Simulation summary

chromium bromide CrBr3 [R-3, no. 148], -0.5% biaxial strain parallel to (0001); rev-vdW-DF2; hole mass (harmonic mean over directions): 2.790 m_e; largest spin moment on one atom: 2.901 μB; energy relative to the unstrained cell: 0.358 meV/atom; mean in-plane stress, positive in tension: -0.373 GPa; vs experiment: unstrained CrBr3 (rhombohedral BiI3 type, R-3): ordered moment 2.83 μB (for Cr, polarized neutron diffraction)
Mo2STe3 [P-3m1], -1.5% biaxial strain in the (0001) plane; rev-vdW-DF2; volume: 22.8 Å³/atom
Ni7PtGe7Si [Cm, no. 8]; SevenNet-0 (machine-learned potential); shear modulus (Hill average): 29.03 GPa; Young's modulus (Hill average): 81.38 GPa; Poisson's ratio (Hill average): 0.402; longitudinal speed of sound in a polycrystal: 4.545 km/s; transverse speed of sound in a polycrystal: 1.841 km/s; elastic Debye temperature: 258.5 K
ruthenium nickel germanide RuNiGe2 [Pmn21, no. 31], -3% biaxial strain parallel to (010); PBEsol; energy relative to the unstrained cell: 15.81 meV/atom; mean in-plane stress, positive in tension: -5.691 GPa